Simulation summary

1. Sn2HfGeN4 (Cm): PET-OMat-S (machine-learned potential) (remark: without LO-TO splitting) highest zone-center phonon 751 cm-1
2. MgHgSe2 (#160): DFT (PBE) volume 28.8 Å³/atom
3. SnSi3C4 (P3m1): LAK volume 11.9 Å³/atom
4. SnSiC2 (P-6m2): r2SCAN+rVV10 shear modulus (Hill average) 38.62 GPa, Young's modulus (Hill average) 99.73 GPa, elastic constant C11 384.4 GPa, elastic constant C12 181.7 GPa, elastic constant C13 7.41 GPa
5. Tl3IrF6 (Fm-3m): DFT (PBEsol) electron effective mass 0.48 m_e
6. In7P5As2 (#44), Imm2-type order, 48% pairs of dissimilar atoms: SCAN (remark: doubtful: it includes the strain energy of another functional's geometry) formation energy -0.33 eV/atom
7. Hf2Ta (#164), P = 1 GPa: r2SCAN meta-GGA density of states within about 0.2 eV of the Fermi level 1.197 states/eV per atom
8. hexagonal CdTe, P = 0.5 GPa: DFT (PBE) lowest optical phonon at the zone centre (negative if imaginary) 27.64 cm⁻¹
9. Sc2InGaO6 (#146), R3-type order, 75% pairs of dissimilar atoms: PW91 (remark: doubtful: it includes the strain energy of another functional's geometry) energy relative to the R3 order with 100% unlike pairs -5.272 meV/atom
10. ZrTiSi4 (#22): DFT (PBEsol) volume 15.1 Å³/atom
11. Ta3VO8 (#10), (001)-plane biaxial strain: -2%: CHGNet 0.3.0 (machine-learned potential) volume 12.1 Å³/atom
12. MoSSe (#164): GFN1-xTB (tight binding) (remark: doubtful: it relaxed to a cell whose proportions differ from the given one's by over 8%) shear modulus (Hill average) 22.69 GPa, Young's modulus (Hill average) 58.75 GPa, elastic constant C11 135.8 GPa, elastic constant C12 35.77 GPa, elastic constant C13 10.56 GPa
13. Ga6AsSb5 (#6), lattice parameters set to In6AsSb5 values: DFT (PBEsol) calculated band gap 0.00 eV
14. TiRh3 (Pm-3m): DFT (PBE) bulk modulus 232 GPa
15. Ga2TeSe (#156): r2SCAN+D4 calculated smallest direct gap 0.773 eV [experimental value: GaTe0.5Se0.5 (alloy, monoclinic, C2/m): band gap 1.8 eV (nanostructure, photoluminescence)]
16. 2H-Ge, (0001)-plane biaxial strain: +1.2%: DFT-LDA lowest optical phonon at the zone centre (negative if imaginary) 53.80 cm⁻¹
17. rock-salt NaBr (Fm-3m), -1.2% biaxial strain in the (001) plane: DFT (PBEsol) density 3.334 g/cm³, mean distance to the nearest neighbour 2.931 Å, shortest distance from Na to its first shell of neighbours 2.931 Å, longest distance from Na to its first shell of neighbours 2.982 Å, strain normal to the (001) plane 0.506 % [experimental value: unstrained NaBr (cubic, Fm-3m): density 3.203 g/cm³ (298 K)]
18. Li2ZrWO6 (#146): PET-OMat-S+D3(BJ) (machine-learned potential) elastic constant C44 83.47 GPa, Poisson's ratio (Hill average) 0.239, longitudinal speed of sound in a polycrystal 6.191 km/s, transverse speed of sound in a polycrystal 3.623 km/s, elastic Debye temperature 540.7 K
19. rhodochrosite (MnCO3) (R-3c), spins alternating (0001) planes: PBE+U magnetic moment 0.00 μB/atom
20. GeSi3C3Sn (#8): r2SCAN meta-GGA formation energy 0.22 eV/atom
21. RuPtGeSi (#4): DFT (PBE) (remark: doubtful) lattice constant c 5.158 Å
22. Ni3Pd3Sn2 (Pmm2), on the lattice of Ni3Cu3Sn2: r2SCAN meta-GGA calculated band gap 0.00 eV
23. Sr2TiNbO6 (P4/mmm), -3% biaxial strain in the (001) plane: DFT (PBEsol) density of states within about 0.2 eV of the Fermi level 0.196 states/eV per atom, energy relative to the unstrained cell 31.56 meV/atom, mean in-plane stress, positive in tension -14.64 GPa
24. AlB5N4P2 (#156), P = 1 GPa: rev-vdW-DF2 volume 10.7 Å³/atom